r2SCAN meta-GGA predicts that tetragonal NaClF (I4/mmm, tetragonal) (-1.6% biaxial strain in the (110) plane) has an atomic volume of 16.6 Å³/atom.
DFT (PBEsol) predicts that hexagonal ScAuGa (P-62m, hexagonal) has an atomic volume of 17.8 Å³/atom.
r2SCAN meta-GGA gives CrMn2Co (Fm-3m) (remark: doubtful: the run may have ended in a false, metastable or unconverged electronic or spin state) an atomic volume of 13.2 Å³/atom.
DFT (PBEsol) gives rhombohedral LuCuO3 (R-3c, rhombohedral) an atomic volume of 10.3 Å³/atom.
DFT (PBEsol) gives hexagonal SrLa2Cu3Ag3 (P-62m, hexagonal) (+1.6% uniaxial strain along [11-20]) an atomic volume of 22.4 Å³/atom.
r2SCAN meta-GGA gives rhombohedral Al5As4Sb (R-3m, rhombohedral) an atomic volume of 19.3 Å³/atom.
MACE-MPA-0 (machine-learned potential) predicts that tetragonal Ti2Ag (I4/mmm, tetragonal) (-0.75% uniaxial strain along [001]) has an atomic volume of 17.2 Å³/atom.
Experiment gives C28H20N2O4 (C2/c) at ambient pressure a volume of 9.51 Å³/atom (123 K, diffraction). r2SCAN+D3(BJ) gives monoclinic C28H20N2O4 (C2/c, monoclinic) (at 3 GPa) an atomic volume of 8.2 Å³/atom.
r2SCAN meta-GGA predicts that tetragonal Sc4BiS3 (I4/mmm, tetragonal) (-2% uniaxial strain along [110]) has an atomic volume of 20.2 Å³/atom.
HSE06 hybrid DFT gives monoclinic Hf2PtGe (P21/m, monoclinic) (+1% biaxial strain in the (001) plane) an atomic volume of 19.2 Å³/atom.
PET-MAD-S 1.6 (machine-learned potential) predicts that monoclinic Rb2AsSiH (P21/m, monoclinic) has an atomic volume of 27.8 Å³/atom.
Measurements on CoIn2 (Fddd) find a volume of 18.46 Å³/atom (diffraction). PET-OMat-S (machine-learned potential) predicts that orthorhombic CoIn2 (Fddd, orthorhombic) has an atomic volume of 18.7 Å³/atom.
r2SCAN meta-GGA gives hexagonal RuGe (P63/mmc, hexagonal) (started as wurtzite) an atomic volume of 18.4 Å³/atom.
rev-vdW-DF2 predicts that trigonal Mo2VSe2Te4 (P3m1, trigonal) has an atomic volume of 24.3 Å³/atom.
HSE06 hybrid DFT predicts that hexagonal V3Al (P63/mmc, hexagonal) has an atomic volume of 13.7 Å³/atom.
MACE-MPA-0 (machine-learned potential) gives Nb8Co4SnSb3 (Cm) (-1.2% biaxial strain in the (100) plane) an atomic volume of 17.3 Å³/atom.
DFT (PBEsol) predicts that BaCaTi2O6 (Pmm2) (+2.4% biaxial strain in the (100) plane) has an atomic volume of 12.5 Å³/atom.
DFT-LDA predicts that cubic Sr2Ir (Fm-3m, cubic) has an atomic volume of 28.9 Å³/atom.
Measurements on unstrained Nb3In (Pm-3n) find a volume of 18.64 Å³/atom (diffraction). DFT (PBEsol) predicts that cubic Nb3In (Pm-3n, cubic) (-0.75% uniaxial strain along [110]) has an atomic volume of 18.2 Å³/atom.
In the lab, CB4Cl6O (R3m) at ambient pressure shows a volume of 22.69 Å³/atom (292 K, diffraction). rVV10 predicts that rhombohedral CB4Cl6O (R3m, rhombohedral) (at 1 GPa) has an atomic volume of 19.5 Å³/atom.
As measured, AgNbO3 (Pbcm) has a volume of 12.15 Å³/atom (292 K, diffraction). SevenNet-l3i5 (machine-learned potential) gives monoclinic silver niobate (C2/m, monoclinic) an atomic volume of 15.4 Å³/atom.
DFT (PBEsol) gives tetragonal Sc5RhZn4 (P4/mmm, tetragonal) an atomic volume of 17.5 Å³/atom.
r2SCAN+SOC predicts that Ba4Mg3Al (P4/mmm) has an atomic volume of 40.2 Å³/atom.
Experimentally, unstrained Cr5B3 (I4/mcm) has a volume of 9.18 Å³/atom (diffraction). HSE06 hybrid DFT gives tetragonal Cr5B3 (I4/mcm, tetragonal) (-1.5% biaxial strain in the (001) plane) an atomic volume of 8.7 Å³/atom.